Compound	Space group	System	experiment	Functional	Remark	Result
trigonal zirconium(IV) sulfide	P-3m1	(0001) in-plane biaxial strain of -1%	-	PBE+D3(BJ)	-	volume 21 Å³/atom
cubic HfNi4Sn	F-43m	-	-	PBEsol	-	density 11.15 g/cm³; mean distance to the nearest neighbour 2.544 Å; lattice constant a 6.817 Å; mean distance from the Hf site to its 16 nearest neighbours 2.857 Å
orthorhombic MnCuP	Pnma	-	-	LDA	-	net moment 0.4 μB/atom
orthorhombic iron tetraboride	-	(100) in-plane biaxial strain of -1.6%	unstrained FeB4 (Pnnm): volume 7.28 Å³/atom (diffraction)	LDA	-	volume 7 Å³/atom
trigonal ordered InP0.75Sb0.25	P3m1	-	-	PBEsol	-	calculated band gap 0.0 eV
monoclinic Co3Cu2	C2/m	-	-	PBEsol	-	lattice constant a 7.852 Å; lattice constant b 3.497 Å; lattice constant c 5.561 Å; density 9.291 g/cm³; mean distance to the nearest neighbour 2.441 Å; β of the conventional cell 134.7 °
trigonal ordered Mg0.75Hg0.25S0.25Te0.75	P3m1	-	-	PET-OMat-S (machine-learned potential)	-	volume 32 Å³/atom
ZnTlGe	P63mc	-	-	r2SCAN	doubtful: it includes the strain energy of another functional's geometry	energy of formation 0.2 eV/atom
Li8HfO6	R-3	+2.4% biaxial strain in the (11-20) plane, other dimensions held	-	PBEsol	-	mean distance to the nearest neighbour 1.954 Å; shortest distance from O to its first shell of neighbours 1.894 Å; longest distance from O to its first shell of neighbours 2.474 Å
PtCuAl3	I4mm	-	-	LDA	-	density of states within about 0.2 eV of the Fermi level 0.303 states/eV per atom
metallic rhodium	-	-	shear modulus 150 GPa (fcc), Young's modulus 386 GPa (293 K, 99% purity), C11 412.6 GPa (single crystal, 300 K), C12 194 GPa (fcc, 300 K)	revTPSS	-	density of states within about 0.2 eV of the Fermi level 1.290 states/eV per atom; mean Fermi velocity 6.155 10⁵ m/s; shear modulus (Hill average) 179.1 GPa; Young's modulus (Hill average) 447.8 GPa; elastic constant C11 474.5 GPa; elastic constant C12 210.9 GPa
cubic Y3ScP4	Pm-3m	-	-	PET-MAD-S 1.6 (machine-learned potential)	-	lowest optical phonon at the zone centre (negative if imaginary) 96.01 cm⁻¹